Calculated properties

RhCo in R-3m, P = 12 GPa by PBEsol => magnetic moment 0.88 μ_B/atom
calcite-type manganous carbonate, -1% biaxial strain parallel to (10-10) by PBEsol => magnetic moment 0.00 μ_B/atom
PbBiFeTiO₆ in Imm2, -1.5% biaxial strain parallel to (100) by r²SCAN => magnetic moment 0.50 μ_B/atom
La₂RuAlO₆ in P4/mmm by r²SCAN => magnetic moment 0.10 μ_B/atom
GdYP2 in R-3m by PBE => magnetic moment 1.74 μ_B/atom
Na₄Mn₄PAs₃ in P4mm, -0.8% biaxial strain parallel to (100) by PBEsol => magnetic moment 0.00 μ_B/atom
BiMnTe₃ in C2/m by rev-vdW-DF2 => magnetic moment 0.00 μ_B/atom
Pd₂Co₃ in R-3m by PBEsol => magnetic moment 1.21 μ_B/atom
Cs₂InCoF₆ in Fm-3m by PBE => magnetic moment 0.22 μ_B/atom
LiCrAsBr in P3m1 by PBEsol+U => magnetic moment 0.77 μ_B/atom
Cd2Mn2SeTe3 in P3m1 by PBE => magnetic moment 1.22 μ_B/atom
KGeVO4 in Pna21 by PBE+U => magnetic moment 0.29 μ_B/atom
Sn₂Re₂SeTe₇ in P3m1 by PBEsol (remark: doubtful) => magnetic moment 0.00 μ_B/atom
strontium iron niobate (Sr₂FeNbO₆) in P4/mmm by PBE (remark: not the ground state) => magnetic moment 0.38 μ_B/atom
cubic CaRuO3 in Pm-3m, on the lattice of SrRuO3 by PBE (remark: doubtful) => magnetic moment 0.42 μ_B/atom
KCo₂O₃ in R-3m by r²SCAN => magnetic moment 0.33 μ_B/atom
Hf₃Ti₆Fe₄As in P6₃/mmc by PBE => magnetic moment 0.15 μ_B/atom
CuIn2Al3O8 in Cm by LDA => magnetic moment 0.01 μ_B/atom
alpha-lithium iron(II) phosphate, -2% biaxial strain parallel to (001) by PBEsol (remark: not the ground state) => magnetic moment 0.57 μ_B/atom; vs experiment: unstrained LiFePO4 (orthorhombic olivine, Pnma): saturation moment per atom 0.6286 μB (single crystal, in a saturating field, 5 K, pulsed-field magnetization)
CoPd in Pm-3m by LDA => magnetic moment 1.06 μ_B/atom; vs experiment: CoPd (Fm-3m): saturation moment per atom 1.16 μB (extrapolated to 0 K and infinite field, magnetic induction)
Fe₃RhN in Pm-3m, -1.6% biaxial strain parallel to (111) by PBE => magnetic moment 1.35 μ_B/atom; vs experiment: unstrained Fe3RhN (Pm-3m): saturation moment per atom 1.66 μB (powder, saturation magnetisation)
MoVS₄ in P-6m2, -1% [1-100] uniaxial strain by PBEsol => magnetic moment 0.11 μ_B/atom
HFeO₂ in P-1, P = 4 GPa by PBEsol => magnetic moment 0.00 μ_B/atom
Zn₄InFeO₇ in P6₃/mmc by r²SCAN => magnetic moment 0.38 μ_B/atom
Li₂CoCl₄ in Cmmm, +1.6% axial strain along [100] at fixed cross-section by PBEsol => magnetic moment 0.43 μ_B/atom; vs experiment: unstrained Li2CoCl4 (Cmmm): saturation moment per atom 0.34 μB (powder, in a saturating field, 2.5 K, SQUID magnetisation at 70 kOe)
Mn₂ReCSn in P4/mmm, +1% biaxial strain parallel to (001) by PW91 => magnetic moment 0.61 μ_B/atom
copper iron diselenide (CuFeSe₂) in P-42m by PBEsol (remark: not the ground state) => magnetic moment 0.64 μ_B/atom
Fe₃PtNi in P4mm, +0.8% [001] uniaxial strain by PBEsol (remark: doubtful) => magnetic moment 1.80 μ_B/atom
Bi₂RuVO₆ in P4/mmm by LDA => magnetic moment 0.05 μ_B/atom
K₂NiGe₂O₆ in C222₁ by r²SCAN => magnetic moment 0.18 μ_B/atom
weberite-type Na₂NiAlF₇, +2.4% [100]/[001] shear strain by PBEsol => magnetic moment 0.18 μ_B/atom; vs experiment: unstrained Na2NiAlF7 (Imma): saturation moment per atom 0.0136 μB (spontaneous moment, extrapolated to 0 K, magnetisation)
Mo₄InSe₈ in F-43m by PBE => magnetic moment 0.00 μ_B/atom